DFT results

We ran rev-vdW-DF2 on rhombohedral ZnTe (#166) (remark: without LO-TO splitting) and found that its highest phonon wavenumber at q = 0 (without LO–TO splitting) is 173 cm⁻¹. Experimentally, ZnTe (zinc blende, F-43m) has a highest zone-centre phonon of 177 cm⁻¹ (single crystal, 300 K, off-resonance Raman).
We ran r2SCAN meta-GGA on triclinic Na4H4TeS3 (#1) and found that its enthalpy of formation is -0.58 eV atom⁻¹.
When orthorhombic MoNb3CN2 (#71) is calculated with GGA-PBEsol, the lowest zone-center optical phonon frequency (negative if imaginary) is 131.7 cm⁻¹, the EPC constant λ is 0.780 and the 300 K electron mean free path is 3.959 nm.
When tetragonal Au4NaRbP2 (#82) is calculated with r2SCAN meta-GGA, the electron band mass is 0.35 m_0.
When tetragonal BiIn2Pt4Ti4Sb (#82) is calculated with r2SCAN meta-GGA (remark: doubtful), the electron band mass is 0.73 m_0.
When cubic GaCa3O (#221) is calculated with r2SCAN meta-GGA, the unit-cell edge length a is 4.769 Å, the density is 3.153 g/cm3, the average nearest-neighbour interatomic distance is 2.582 Å and the mean nearest-neighbour (NN) distance of gallium for a coordination number of 12 is 3.372 Å.
When WFe3Si2 (P4/mmm) is calculated with HSE12, the lowest zone-center optical phonon frequency (negative if imaginary) is 114.2 cm⁻¹.
We ran GGA-PBEsol on tetragonal CuNa2AsS4 (#121) and found that its calculated VBM–CBM gap is 0.67 eV.
When tetragonal PtYP2 (#119) is calculated with r2SCAN+rVV10, the density of states N(E) averaged over approximately EF ± 0.2 eV is 0.288 states/eV per atom and the average Fermi velocity is 7.049 10⁵ m/s.
When tetragonal MnRb2Cl5Br (#107) is calculated with SevenNet-l3i5 (machine-learned potential) (remark: without LO-TO splitting), the highest phonon wavenumber at q = 0 (without LO–TO splitting) is 338 cm⁻¹.
When orthorhombic MgCaY2Cs2Se6 (#38) is calculated with DFT-LDA, the calculated VBM–CBM gap is 2.15 eV.
When cubic InAuHf (#216) (+2% equibiaxial strain in (001)) is calculated with PET-OMat-S (machine-learned potential), the total energy per atom referenced to zero strain is 8.625 meV/atom and the average in-plane normal stress (+ tensile, − compressive) is 3.002 GPa.
We ran HSE06 hybrid DFT on monoclinic AgCu3Ba2O4 (#12) (pressurized to 4.5 GPa) (remark: without LO-TO splitting) and found that its highest phonon wavenumber at q = 0 (without LO–TO splitting) is 639 cm⁻¹.
When Fr6Te2SeS (P3) is calculated with r2SCAN+SOC, the atomic volume is 50.2 Å³ per atom.
When tetragonal GaNiAs (#129) is calculated with SevenNet-l3i5 (machine-learned potential) (remark: without LO-TO splitting), the highest phonon wavenumber at q = 0 (without LO–TO splitting) is 255 cm⁻¹.
We ran r2SCAN+D3(BJ) on rhombohedral Y3B2 (#166) (remark: without LO-TO splitting) and found that its highest phonon wavenumber at q = 0 (without LO–TO splitting) is 482 cm⁻¹.
When tetragonal TlAg2PO4 (#121) (at the lattice parameters of Na2TlPO4) is calculated with r2SCAN meta-GGA (remark: without LO-TO splitting), the highest phonon wavenumber at q = 0 (without LO–TO splitting) is 982 cm⁻¹.
When Cs2AcLaS3O (Pm) is calculated with BLYP, the reciprocal of the direction-averaged inverse hole effective mass is 0.973 m_0.
When Cd3HgSb4P4 (R3m) is calculated with MACE-MPA-0 (machine-learned potential), the atomic volume is 25.8 Å³ per atom.
We ran r2SCAN+rVV10 on orthorhombic InKO2 (#33) and found that its calculated minimum vertical band gap is 2.334 eV.
We ran r2SCAN meta-GGA on tetragonal ZnRbP (#129) (at the lattice parameters of KZnP) and found that its average nearest-neighbour interatomic distance is 2.752 Å and its mean distance d_avg of the 13 nearest atoms from the Rb site is 3.475 Å.
When cubic AlIrRuZr (#216) is calculated with HSE06 hybrid DFT, the density is 11.15 g/cm3, the average nearest-neighbour interatomic distance is 2.710 Å, the unit-cell edge length a is 6.259 Å and the mean distance d_avg of the 8 nearest atoms from the Zr site is 2.710 Å.
When hexagonal Sn2Al3CuY3 (#189) is calculated with r2SCAN meta-GGA, the density of states N(E) averaged over approximately EF ± 0.2 eV is 0.430 states/eV per atom.
When tetragonal Ru2CaSrGe2 (#99) is calculated with GGA-PBEsol, the basal-plane ρλ is 36.23 10⁻¹⁶ Ω m², the ρλ product along [001] is 149.8 10⁻¹⁶ Ω m², the ν_VRH is 0.235, the longitudinal wave velocity of the polycrystalline aggregate is 4.140 km s⁻¹, the transverse wave speed cT in a polycrystalline solid is 2.436 km s⁻¹ and the Debye temperature from elastic constants is 289.2 K.
We ran GGA-PBEsol on MgScCu4 (F-43m) (-1% uniaxial strain along [111]) and found that its density of states N(E) averaged over approximately EF ± 0.2 eV is 0.529 states/eV per atom, its total energy per atom referenced to zero strain is 0.861 meV/atom and its axial stress under uniaxial loading (tensile positive) is -1.931 GPa.
We ran r2SCAN+SOC on triclinic Zn5S3TeSe (#1) (remark: doubtful: it includes the strain energy of another functional's geometry) and found that its enthalpy of mixing ΔH_mix from the C2 end members Zn5S3Se2 and Zn5S3Te2 is 4.050 meV/atom.
When orthorhombic PtAuWV (#47) is calculated with r2SCAN meta-GGA, the enthalpy of formation is -0.01 eV atom⁻¹.
When hexagonal Ga2Ag3Ca (#191) is calculated with PET-OMat-S (machine-learned potential), the lowest zone-center optical phonon frequency (negative if imaginary) is 46.27 cm⁻¹.
We ran r2SCAN meta-GGA on rhombohedral InGa3S6 (#146) and found that its atomic volume is 19.2 Å³ per atom.
We ran BEEF-vdW on orthorhombic HRhS2 (#31) (+2% equibiaxial strain in (010)) and found that its lowest zone-center optical phonon frequency (negative if imaginary) is 79.40 cm⁻¹.
We ran r2SCAN meta-GGA on rhombohedral ZnPb3S2Se2 (#160) and found that its enthalpy of formation is -0.62 eV atom⁻¹.
We ran GFN1-xTB (tight binding) on cubic Rh7Nb (#225) and found that its lowest zone-center optical phonon frequency (negative if imaginary) is 106.1 cm⁻¹.